monoclinic W2MoS4Se2 in Cm, monoclinic
functional: PBE+D3(BJ)
average interlayer spacing: 6.132 Å

CsCl-type YRh, Rh-site Ir, doped with 25% iridium
functional: GGA-PBE
remark: doubtful: the k-mesh, or the interpolation on it, may be too coarse
density of states within about 0.4 eV of the Fermi energy: 0.481 states/eV per atom

hexagonal Ni3Sn
functional: LDA
mean atomic volume: 12 A^3/atom
experiment: volume 12.89 Å³/atom (diffraction)

Cu3TaSe4 in P-43m
functional: GGA-PBEsol
mean atomic volume: 22 A^3/atom

trigonal Zr4Al2CN in P-3m1, trigonal, neutral C antisite on the N site, 32 atoms/cell
functional: GGA-PBEsol
density of states within about 0.4 eV of the Fermi energy: 0.375 states/eV per atom

monoclinic intermetallic Fe6Co4NiPt in C2/m, monoclinic
functional: GGA-PBE
net magnetization: 2.1 μB/atom

FeSi-type MnSi
functional: SevenNet-0 (machine-learned potential)
mean atomic volume: 12 A^3/atom
experiment: volume 11.82 Å³/atom (diffraction)

RuNiSi4 in Cmmm, Ir substituting for Ru, under +3% of biaxial strain in the (110) plane ({100} on the underlying cubic axes), 1 in 4
functional: GGA-PBE
density of states within about 0.4 eV of the Fermi energy: 0.314 states/eV per atom